First-principles data

Task: estimate the HSE06 hybrid DFT result for Cu6 F8 Sr1 (R-3, #148) (biaxially strained by +0.75% in the (0001) plane).
Answer: theoretical band gap 1.90 eV

Q: What does PET-MAD-S 1.6 (machine-learned potential) give for Ti3V2N4 (C2/m) (at 8 GPa)?
A: The volume is 9.6 Å³ per atom.

Q: What does r2SCAN+rVV10 give for C10H16N2O8Pd (P1) (at 1.5 GPa)?
A: The volume is 7.8 Å³ per atom.
When C10H16N2O8Pd (P1) at ambient pressure is measured, the volume is 8.65 Å³/atom (200 K, diffraction).

Task: estimate the r2SCAN meta-GGA result for Ag2 Co1 Cu3 Sn2 (Pm, #6).
Answer: density of states within about 0.2 eV of the Fermi level 0.486 states/eV per atom

Q: What does SevenNet-l3i5 (machine-learned potential) give for Fe1 Ga3 Ge2 Sc3 (P-62m, #189)?
A: The bulk modulus is 98 GPa.

Q: What does r2SCAN meta-GGA give for Al4 As3 Ga4 P5 (Pmm2, #25) (under 4 GPa pressure)?
A: The volume is 20.3 Å³ per atom.

Task: estimate the r2SCAN+rVV10 result for BTe (Fmm2) (+3.38% shear strain between [010] and [100]) (remark: doubtful).
Answer: hole mass (harmonic mean over directions) 0.278 m_e

Task: estimate the r2SCAN+rVV10 result for germanium monoxide (GeO) (I4/m, #87).
Answer: density 4.386 g/cm³, mean distance to the nearest neighbour 1.935 Å, lattice constant a 9.564 Å, lattice constant c 2.935 Å and mean distance from the Ge site to its 3 nearest neighbours 1.940 Å

Task: estimate the EAM (force field) result for Ag4 Ni7 (C2/m, #12).
Answer: shear modulus (Hill average) 35.82 GPa, Young's modulus (Hill average) 97.95 GPa, Poisson's ratio (Hill average) 0.367, longitudinal speed of sound in a polycrystal 4.283 km/s, transverse speed of sound in a polycrystal 1.962 km/s and elastic Debye temperature 275.3 K

Q: What does DFT-LDA give for ordered Zr0.5Ti0.5Ir3 (Fm-3m, #225)?
A: The theoretical band gap is 0.00 eV.

Q: What does PET-OMAD-S (machine-learned potential) give for Ba1 N3 Ru1 (Cmcm, #63) (remark: without LO-TO splitting)?
A: The highest zone-center phonon frequency is 1453 cm⁻¹.

Q: What does DFT (PBEsol) give for Ba2 Bi1 Br1 (R-3m, #166) (biaxially strained by -3% in the (0001) plane)?
A: The volume is 40.7 Å³ per atom.

Task: estimate the SevenNet-l3i5 (machine-learned potential) result for HgHF (P4/nmm).
Answer: formation energy -0.42 eV per atom

Q: What does HSE06 hybrid DFT give for Al2 O7 Ti2 (C2/c, #15) (under 6 GPa pressure)?
A: The theoretical smallest direct gap is 5.307 eV.

Q: What does HSE06+D3(BJ) give for Cl2 Sr2 Te1 (P-3m1, #164) (using the Ca2TeCl2 cell parameters)?
A: The theoretical smallest direct gap is 4.219 eV.

Task: estimate the PET-OMat-S (machine-learned potential) result for C4 Mo1 Si1 W2 (P3m1, #156) (biaxially strained by -3% in the (0001) plane).
Answer: volume 11.8 Å³ per atom